Q: What does SOGGA give for F₆NaPtTl₂ (I4/mmm)?
A: The volume per atom is 15.8 Å^3/atom.

Task: estimate the rev-vdW-DF2 result for S₅Te₃V₂W₂ (Pm).
Answer: volume per atom 20.8 Å^3/atom

Q: What does r²SCAN give for NbPb2 (Fddd)?
A: The volume per atom is 24.3 Å^3/atom.

Q: What does r²SCAN give for AlNaSe₂ (P3̄m1)?
A: The volume per atom is 21.0 Å^3/atom.
Experimentally, AlNaSe2 (C2/c) has a volume of 24.88 Å³/atom (diffraction).